Compound  Symmetry  System  Method  Remark  Result  observed
ZrSi2  Cmcm  -  BLYP  -  K0 108 GPa  -
A15 V3Ga  -  -  HSE06  -  V spin moment 1.79 Bohr magnetons  -
LaFe4Sb12  Im-3  -  r²SCAN+D4  -  longitudinal sound speed 4.58 km/s; shear wave velocity 2.89 km/s; TD 334 K  longitudinal speed of sound = 4.6 km/s (skutterudite, 298 K, 99% dense), transverse speed of sound = 2.71 km/s (skutterudite, 298 K, 99% dense), Debye temperature = 315 K (skutterudite, 298 K, from elastic constants, 99% dense)
hcp Y  No. 194  -  MS2  -  K0 42 GPa  bulk modulus = 40 GPa (hcp, equation of state fit)
NdTe2  No. 129  -  HSE06, corrected for spin-orbit coupling  -  ΔHf -1.45 eV per atom  -
α-Cr2O3  -  -  RPBE  the highest of several in any direction  wavenumber of the LO mode at the zone centre 625 cm^-1  -
C15 YFe2  Fd-3m  -  rVV10  -  Y spin moment 0.31 Bohr magnetons; Fe spin moment 1.82 Bohr magnetons  ordered moment = 1.77 μB (MgCu2 type, for Fe)
β-pyrochlore RbOs2O6  -  -  LDA  -  longitudinal sound speed 6.00 km/s; shear wave velocity 3.46 km/s; TD 474 K  Debye temperature = 186 K (β-pyrochlore)
γ-CuI  F-43m  -  LAK  -  mean atomic volume 29.3 Å^3/atom  volume = 27.74 Å³/atom (diffraction)
Eu  Im-3m  -  optB86b-vdW  -  unit-cell parameter a 4.262 angstrom  -
K2Mn(SO4)2·2H2O  No. 2  -  PBE0  -  unit-cell parameter a 6.604 angstrom; length of lattice vector b 7.479 angstrom; unit-cell edge length c 10.748 angstrom; angle between the b and c axes 72.67 °; β angle 73.81 °; interaxial angle gamma 68.96 °  -
SbO2  Pna21  -  optB88-vdW  -  ΔHf -1.50 eV per atom  formation enthalpy = -1.568 eV/atom (cervantite, 298.15 K)
η-TiNi3  No. 194  -  revTPSS  -  ΔHf -0.49 eV per atom  formation enthalpy = -140.16 kJ/mol (298 K)
CuB2O4  No. 122  -  r²SCAN+rVV10  -  cohesive energy E_coh 6.15 eV per atom  -
spinel ZnCr2S4  -  -  revPBE  in its own antiferromagnetic order  total magnetic moment per atom 0.00 μB per atom  saturation moment per atom = 0.8571 μB (single crystal, in a saturating field, 1.5 K, pulsed-field magnetisation)
argyrodite (Ag8GeS6)  -  structure from r2SCAN relaxation  an optimally tuned hybrid with spin-orbit coupling  -  theoretical minimum direct band gap 1.72 eV  band gap = 1.4 eV (single crystal)
rock-salt LaN  No. 225  -  PBE0  -  mean atomic volume 18.5 Å^3/atom  volume = 18.62 Å³/atom (diffraction)
beta-CdTeO3  Pnma  -  rev-vdW-DF2  -  mean atomic volume 15.0 Å^3/atom  volume = 14.95 Å³/atom (293 K, diffraction)
rock-salt AgCl  No. 225  -  r²SCAN  -  unit-cell parameter a 5.545 angstrom  a = 5.547 Å (sodium chloride structure)
Pb3BiV3O12  No. 9  -  HSEsol  -  theoretical minimum direct band gap 3.87 eV  -
beta-GaS  No. 194  -  vdW-DF3-opt2  -  elastic stiffness constant C33 40.2 GPa; elastic stiffness constant C44 10.9 GPa; elastic stiffness constant C66 40.9 GPa  C33 = 38 GPa (Brillouin scattering by Polian et al.), C44 = 9.96 GPa, C66 = 44.3 GPa (Brillouin scattering by Polian et al.)
NaSc(SeO3)2  No. 62  -  optB86b-vdW  -  mean atomic volume 14.3 Å^3/atom  volume = 14.24 Å³/atom (298 K, diffraction)
hcp Tb  -  -  PBE+D3  -  mean atomic volume 30.9 Å^3/atom  volume = 31.97 Å³/atom (diffraction)
ilmenite NiTiO3  No. 148  -  PBEsol+U, on the crystal relaxed again in that  -  highest Γ-point phonon frequency including LO-TO splitting 760 cm^-1  -